When CdSe (P63mc) at ambient pressure is measured, the hole mass is 0.6 m_e, the shear modulus is 15.29 GPa (polycrystal, 295 K, from pulse-echo speeds of sound), the Young's modulus is 42 GPa and the C12 is 45.2 GPa. When CdSe (hexagonal, P63mc) at ambient pressure is measured, the C11 is 70.46 GPa (single crystal, 298 K).
Task: estimate the PBEsol result for wurtzite CdSe (P = 2 GPa).
Answer: mh* (harmonic average over directions) 0.174 m₀, GH 13.19 GPa, Hill-averaged Young's modulus 36.91 GPa, elastic tensor component C11 79.43 GPa and elastic tensor component C12 55.21 GPa

In experiments on ZnO (P63mc) at ambient pressure, the hole mass is 0.59 m_e (overall value).
Task: estimate the PBE+D3(BJ) result for wurtzite ZnO (P = 4 GPa).
Answer: mh* (harmonic average over directions) 0.454 m₀

Task: estimate the r2SCAN result for Ga1 In1 N2 [R-3m, rhombohedral] (using the ScInN2 cell parameters).
Answer: mh* (harmonic average over directions) 0.645 m₀

Q: What does PBE+SOC give for antifluorite Li2Se ((001)-plane biaxial strain: +1%)?
A: The mh* (harmonic average over directions) is 0.567 m₀.